Simulation summary

Formula & Symmetry & Functional & Volume [Å³ per atom] & experimental value \\
\hline
BaPbF$_{4}$ & P4/mmm & PBEsol & 18.1 & - \\
CuInSnSe4 & I-4 & PBEsol & 26.0 & - \\
ordered Ba$_{0.5}$Ca$_{0.5}$F & C2/m & SG4 & 25.8 & - \\
TiB & Cmcm & r2SCAN & 10.6 & TiB (Pnma): volume = 10.67 Å³/atom (diffraction) \\